Within DFT (PBE), CaZrO3 in Imma is found to have a volume of 13.4 Å³ per atom. In experiments on CaZrO3 (Pm-3m), the volume is 12.99 Å³/atom (diffraction).
Within DFT (r2SCAN), the (11-20) surface of Ga4AlAs5 in R3m (6.1 Å film) is found to have an electron affinity of 4.75 eV.